Calculated properties

Sr2CuAg (P4/mmm)
functional: DFT (PBEsol)
volume: 26.7 Å^3/atom

Na2TeO4 (I-42m)
functional: PET-OMat-S (machine-learned potential)
volume: 20.0 Å^3/atom
observed: Na2TeO4 (Pbcn): volume = 13.22 Å³/atom (diffraction)

Ba2BeAs2 (Cmc21)
functional: PET-MAD-S 1.6 (machine-learned potential)
volume: 30.8 Å^3/atom

ordered CuGa0.5Al0.5Se2 (I-42m)
functional: B1WC
volume: 21.2 Å^3/atom

ScGaN2 (R-3m), at 7.5 GPa
functional: r2SCAN meta-GGA
volume: 10.1 Å^3/atom

SnSi2Ge2 (Cm), at 1.5 GPa
functional: DFT (PBEsol)
volume: 23.2 Å^3/atom

Hf4CuC2S (P-6m2)
functional: HSE03
volume: 15.3 Å^3/atom

chalcopyrite AgAlSe2 (I-42d)
functional: SCAN
volume: 24.4 Å^3/atom
observed: volume = 23.83 Å³/atom (diffraction)

ordered Ba0.5Sr0.5Zn2InGa (Amm2)
functional: PET-OMat-S (machine-learned potential)
volume: 23.9 Å^3/atom

Hg2ZnSeTe2 (Imm2), P = 3 GPa
functional: DFT (PBEsol)
volume: 28.6 Å^3/atom

BaSrSn2Se6 (Amm2)
functional: MACE-MPA-0 (machine-learned potential)
volume: 27.6 Å^3/atom

ordered La3GeSe1.5S0.5 (C2)
functional: DFT (PBEsol)
volume: 27.7 Å^3/atom

B2NP (Pmc21), -2.4% equibiaxial strain in (100)
functional: GFN1-xTB (tight binding)
volume: 8.5 Å^3/atom

LuCN2F (Cmcm)
functional: PET-OMAD-S (machine-learned potential)
remark: doubtful: it relaxed to a cell whose proportions differ from the given one's by over 8%
volume: 11.5 Å^3/atom

Cd2TiSe2S2 (Fmm2)
functional: DFT (PBEsol)
volume: 26.3 Å^3/atom

CdAt2 (P42/nmc)
functional: r²SCAN+D3(BJ)
volume: 44.2 Å^3/atom